AlB2-type VB₂ (P6/mmm) | LDA | density of states within about 0.2 eV of the Fermi level 0.384 states/eV per atom | mean Fermi velocity 5.158 10⁵ m/s | shear modulus (Hill average) 267.8 GPa | Young's modulus (Hill average) 626.3 GPa | elastic constant C11 742.5 GPa | elastic constant C12 132.7 GPa; vs expt.: Young's modulus 510 GPa
orthorhombic Ga₂Ba₃Ge₂ (Immm), under biaxial strain of -1.2% in the (001) plane | r2SCAN | volume 30.7 Å³/atom
gamma-InSe, -2% strain applied along the [11̄00] axis | PET-OMAD-S+D3(BJ) (machine-learned potential) | volume 27.0 Å³/atom
monoclinic AgCuPt₆Fe₂ (Cm) | rSCAN | density of states within about 0.2 eV of the Fermi level 0.558 states/eV per atom | spin polarisation near the Fermi level -35.48 % | largest spin moment on one atom 3.356 μB
C11b Cr2Al (I4/mmm), at 6 GPa | r2SCAN | volume 12.0 Å³/atom
HfMoCN (P3m1) | r2SCAN | theoretical band gap 0.00 eV
trigonal NiTiB (P3̄m1) | MACE-MPA-0 (machine-learned potential) | bulk modulus 182 GPa
tetragonal Ga₄ScLuLa₂ (P4/mmm) | PBEsol | density of states within about 0.2 eV of the Fermi level 0.576 states/eV per atom
trigonal Al₂NbTi₃N₂ (P3m1) | PET-MAD-S 1.6 (machine-learned potential) | lowest optical phonon at the zone centre (negative if imaginary) 101.0 cm⁻¹
tetragonal TlRb₂Cl₅ (I4mm) | HSE06 | energy of formation -1.42 eV/atom
tetragonal RuTaHf₂ (P4/mmm) | PBEsol | density of states within about 0.2 eV of the Fermi level 0.884 states/eV per atom | mean Fermi velocity 4.375 10⁵ m/s | shear modulus (Hill average) 80.13 GPa | Young's modulus (Hill average) 208.8 GPa | elastic constant C11 303.1 GPa | elastic constant C12 116.4 GPa
orthorhombic MnSc₂TeO₈ (Cmmm), collinear AFM, moments changing sign from one (110) plane to the next | TPSSh | largest spin moment on one atom 2.855 μB | median energy of the optical transitions 7.388 eV
tetragonal Ga₄AgCuNi₆ (I4/mmm) | r2SCAN+rVV10 | theoretical band gap 0.00 eV
tetragonal CdPb₃Se₄ (P4/mmm) | HSE06 | theoretical band gap 0.45 eV
monoclinic GeSi₁₃ (Cm), -0.8% strain applied along the [010] axis | Tersoff (force field) | volume 20.1 Å³/atom
cubic Co₄NbLa (F4̄3m) | MACE-MPA-0 (machine-learned potential) | volume 14.5 Å³/atom
tetragonal AlWZr₂ (P4/mmm) | PBEsol | volume 18.7 Å³/atom
monoclinic Pt₂Zr₃Si₄ (C2/m) | PET-OMat-S (machine-learned potential) | volume 16.9 Å³/atom
triclinic Li₂HAsS₄ (P1) | r2SCAN | hole mass (harmonic mean over directions) 1.532 m_e
rhombohedral In₂ZnLi (R3̄m) | AM05 (remark: doubtful) | mean Fermi velocity 8.978 10⁵ m/s
monoclinic W₅Te₈ (C2/m), -1.5% strain applied along the [001] axis | optB88-vdW | density of states within about 0.4 eV of the Fermi level 0.566 states/eV per atom
tetragonal In₂AgMnTe₄ (I4̄2m) | PET-OMat-S (machine-learned potential) | bulk modulus 32 GPa
monoclinic Si₅Ge₃C₂ (Cm), pressure: 12 GPa | LDA | density of states within about 0.2 eV of the Fermi level 0.082 states/eV per atom
hexagonal AlZnY (P6₃/mmc) | TM (remark: doubtful: it includes the strain energy of another functional's geometry) | energy of formation -0.46 eV/atom
2H-TaSe₂, +2.4% axial strain along [11̄00] at fixed cross-section | r2SCAN | density of states within about 0.2 eV of the Fermi level 0.797 states/eV per atom
orthorhombic TaHf₂TiSi₄ (Pmmm), +0.75% strain applied along the [100] axis | r2SCAN | density of states within about 0.2 eV of the Fermi level 0.487 states/eV per atom | energy relative to the unstrained cell 0.446 meV/atom | uniaxial stress, positive in tension 1.234 GPa
rhombohedral Sn₄CuPd₂ (R3̄m) | HSE06 | energy of formation -0.37 eV/atom
cubic NiPt (P2₁3) | PBEsol | net moment 0.55 μB/atom; vs expt.: Ni0.5Pt0.5 (alloy, Fm-3m): saturation moment per atom 0.22 μB (average moment per atom)
monoclinic Cr₅MgBa₄O₁₅ (P2/m) | PBE+U | largest spin moment on one atom 2.260 μB
orthorhombic Co₂Ru₃Ni (Amm2), under biaxial strain of +1.5% in the (100) plane | r2SCAN | volume 12.5 Å³/atom
Al5As3Se3 (Pmm2), at 0.5 GPa | SCAN+rVV10 | hole mass (harmonic mean over directions) 0.955 m_e
CuAlSSe (Pc), P1 order with 50% unlike pairs | SevenNet-l3i5+D3(BJ) (machine-learned potential) | volume 19.6 Å³/atom